Calculated properties

Within r2SCAN meta-GGA, trisilver arsenate (Ag3AsO4) [P-43n, cubic] is found to have a calculated energy band gap of 0.00 eV. Measurements on Ag3AsO4 (P-43n) find an optical gap of 1.55 eV (from a Tauc plot for direct transitions, at an unstated temperature, by diffuse reflectance, on a powder).
NpSb [Fm-3m] was studied in MACE-MPA-0 (machine-learned potential), where its bulk modulus K equals 57 GPa.